Compound; Symmetry; System; Theory; Cell volume per atom [Å³ per atom]; measured
A15 Zr3Au; -; -; DFT (r2SCAN); 20.9; volume 20.64 Å³/atom (diffraction)
ZrCoGe; No. 62; under uniaxial strain of -1% in the [010] direction; hybrid DFT (HSE06); 15.1; -